## ordered Ga$_{0.25}$Al$_{0.75}$N (Pm, monoclinic)
DFT-r2SCAN results
electrons per atom (filled shells, Ga 4s): 0.7
band centre from the valence band top (filled shells, Ga 4s): -6.90 eV
electrons per atom (filled shells, Ga 4p): 0.9
band centre from the valence band top (filled shells, Ga 4p): -2.86 eV
electrons per atom (filled shells, Al 3p): 0.8
band centre from the valence band top (filled shells, Al 3p): -3.02 eV

## MnInBr$_2$F (P4/mmm, tetragonal)
DFT-HSE06 results
calculated least direct gap: 1.72 eV

## MgMnB$_4$ (P6/mmm, hexagonal)
DFT-r2SCAN results
permittivity at 633 nm (ε1): 4.6
permittivity at 633 nm (ε2): 9.4

## Mg$_2$MoPd$_9$ (P4/mmm, tetragonal)
DFT-r2SCAN results
interband ε2 (0.5 eV): 68
interband ε2 (0.75 eV): 65
interband ε2 (1 eV): 56
interband ε2 (1.25 eV): 42
interband ε2 (1.5 eV): 50
interband ε2 (2 eV): 24

## NaCeO(AsO$_4$) (C2/c, monoclinic)
DFT-r2SCAN results
electrons per atom (filled shells, Ce 5d): 1.4
band centre from the valence band top (filled shells, Ce 5d): -2.67 eV
electrons per atom (filled shells, Ce 4f): 0.9
band centre from the valence band top (filled shells, Ce 4f): -1.07 eV
electrons per atom (filled shells, As 4s): 0.5
band centre from the valence band top (filled shells, As 4s): -7.93 eV

## SrMnO$_3$ (P6$_3$mc, hexagonal)
r²SCAN+U results
energy above hull: 49 meV/atom
density: 5.02 g/cm³

## spinel CdGa2O4 (Fd-3m)
DFT-HSE06 results
calculated least direct gap: 3.50 eV
calculated band gap with spin-orbit coupling: 3.40 eV
observed: band gap 3.5 eV (powder, diffuse reflectance)

## TiV$_2$S$_6$ (C2/m, monoclinic)
DFT-HSE06 results
calculated band gap: 0.14 eV